{"formula": "CdTe", "sg": "P6422", "case": "+2% uniaxial strain along [0001]", "xc": "PBEsol", "lattice constant a [Å]": 4.496, "lattice constant c [Å]": 10.49, "density [g/cm³]": 6.508, "mean distance to the nearest neighbour [Å]": 2.848, "shortest distance from Te to its first shell of neighbours [Å]": 2.848, "longest distance from Te to its first shell of neighbours [Å]": 2.848, "experiment": "unstrained CdTe (F-43m): density = 5.86 g/cm³ (300 K)"}
{"formula": "As2Se3", "case": "two-dimensional crystal, +1.2% uniaxial strain in its plane, at right angles to a shortest lattice vector", "xc": "r²SCAN", "electron affinity [eV]": 4.52}
{"formula": "Pb7S4Se3", "sg": "R-3m", "case": "R-3m order with 29% unlike pairs", "xc": "PET-OMat-S (machine-learned potential)", "volume [Å³ per atom]": 28.3}
{"formula": "La2TiO5", "sg": "Pnma", "case": "+1% biaxial strain in the (010) plane", "xc": "r²SCAN", "volume [Å³ per atom]": 15.6, "experiment": "unstrained La2TiO5 (Pnma): volume = 15.47 Å³/atom (diffraction)"}
{"formula": "Pb2ZrTiO6", "sg": "Cm", "xc": "HSE06", "calculated smallest direct gap [eV]": 3.897}
{"formula": "CuCoAl2", "sg": "P4/mmm", "case": "on the lattice of TiCoAl2", "xc": "PBEsol", "remark": "doubtful", "spin polarisation near the Fermi level [%]": -1.04, "largest spin moment on one atom [μB]": 0.178}
{"formula": "In3GaN2As2", "sg": "P-4m2", "xc": "PET-OMAD-S (machine-learned potential)", "remark": "without LO-TO splitting", "highest zone-center phonon frequency [cm⁻¹]": 455}
{"formula": "CoCrS2Br2", "case": "two-dimensional crystal, +1% biaxial strain in its plane", "xc": "PBEsol", "work function [eV]": 5.77}
{"formula": "AgS", "sg": "F-43m", "xc": "PBE", "volume [Å³ per atom]": 23.1}
{"formula": "TaNbBi2O10", "sg": "Pm", "xc": "PBEsol", "calculated band gap [eV]": 0.00}
{"formula": "TaSbS5", "sg": "I4mm", "xc": "MACE-MPA-0 (machine-learned potential)", "lowest optical phonon at the zone centre (negative if imaginary) [cm⁻¹]": -75.06}
{"formula": "SiGe", "sg": "P-6m2", "case": "+1.6% biaxial strain in the (0001) plane", "xc": "LDA", "remark": "doubtful: the gap is so narrow that the bands may be crossed or inverted", "calculated smallest direct gap [eV]": 0.186}
{"formula": "PbGe3", "sg": "P63mc", "xc": "PET-MAD-S 1.6 (machine-learned potential)", "shear modulus (Hill average) [GPa]": 25.15, "Young's modulus (Hill average) [GPa]": 64.93, "elastic constant C11 [GPa]": 84.72, "elastic constant C12 [GPa]": 36.53, "elastic constant C13 [GPa]": 30.19, "elastic constant C33 [GPa]": 103.5}
{"formula": "BN", "sg": "Fmm2", "case": "-1% uniaxial strain along [010]", "xc": "LDA", "calculated band gap [eV]": 3.15, "experiment": "unstrained BN (hexagonal, P63/mmc): band gap = 5.9 eV"}
{"formula": "Zr3MoN4", "sg": "Cmmm", "case": "at 12 GPa", "xc": "PBE", "density of states within about 0.2 eV of the Fermi level [states/eV per atom]": 0.306}
{"formula": "ordered Hg0.5Zn0.5Se", "sg": "P3m1", "case": "+1.6% biaxial strain in the (10-10) plane, other dimensions held", "xc": "TPSS", "energy relative to the unstrained cell [meV/atom]": 2.043, "mean in-plane stress, positive in tension [GPa]": 1.728}